Calculated properties

r2SCAN+rVV10 predicts that ScBaSiP₃ (Cmcm) has a volume of 22.8 Å³/atom.
r2SCAN+rVV10 gives InNbFe₂ (Fm3̄m) a volume of 15.1 Å³/atom.
r2SCAN meta-GGA gives Ta₃Rb₄SbO₁₂ (C2) a volume of 16.7 Å³/atom.
Experiment gives TmOI (P4/nmm) a volume of 23.22 Å³/atom (diffraction). optB86b-vdW predicts that thulium oxyiodide (P4/nmm) has a volume of 22.8 Å³/atom.
r2SCAN+rVV10 gives LiSbS₂ (Fdd2) a volume of 20.5 Å³/atom.
r2SCAN meta-GGA predicts that Bi₅Sr (P4/mmm) has a volume of 33.4 Å³/atom.
optB86b-vdW gives LaBa₂P₂ (P3̄m1) a volume of 38.4 Å³/atom.
r2SCAN meta-GGA gives La₂TeF₄ (R3̄m) a volume of 18.1 Å³/atom.
r2SCAN meta-GGA gives LaKCs₂F₆ (Fm3̄m) a volume of 22.9 Å³/atom.
r2SCAN+rVV10 gives ZrPt₂Se₆ (P3̄1m) a volume of 24.1 Å³/atom.
r2SCAN+rVV10 gives Pb₂IBr₂Cl (Pmc2₁) a volume of 30.8 Å³/atom.
In the lab, LiRbS (P4/nmm) shows a volume of 23.67 Å³/atom (diffraction). HSE06 hybrid DFT predicts that LiRbS (P4/nmm) has a volume of 23.6 Å³/atom.
r2SCAN+rVV10 predicts that MgSrGe (P4/nmm) has a volume of 25.9 Å³/atom.
r2SCAN+rVV10 gives ScBaNaH₆ (P6̄) a volume of 12.4 Å³/atom.
HSE06 hybrid DFT gives NaSbO2 (C2/c) a volume of 16.4 Å³/atom.
r2SCAN meta-GGA gives La6ScTl (Fm-3m) a volume of 33.2 Å³/atom.
r2SCAN+rVV10 gives LiHg2InTe4 (I-42m) a volume of 33.6 Å³/atom.
r2SCAN meta-GGA predicts that PtNa₂ (P6/mmm) has a volume of 18.6 Å³/atom.
DFT (PBEsol) predicts that TiZrBa₂O₆ (Fm3̄m) has a volume of 13.5 Å³/atom.
Measurements on BiBr3 (P21/c) find a volume of 33.01 Å³/atom (diffraction). r2SCAN+D4 gives BiBr3 (P21/c) a volume of 32.7 Å³/atom.
r2SCAN meta-GGA gives Dy2Ga2As (P63/mmc) a volume of 22.1 Å³/atom.
r2SCAN+rVV10 gives Bi₂Sc₃NaTe₂ (R3̄m) a volume of 27.7 Å³/atom.
r2SCAN meta-GGA gives AlAuGeSe₄ (I4̄) a volume of 25.4 Å³/atom.
r2SCAN meta-GGA predicts that Ga₄Ir₄Ca₃ (I4̄3m) has a volume of 20.1 Å³/atom.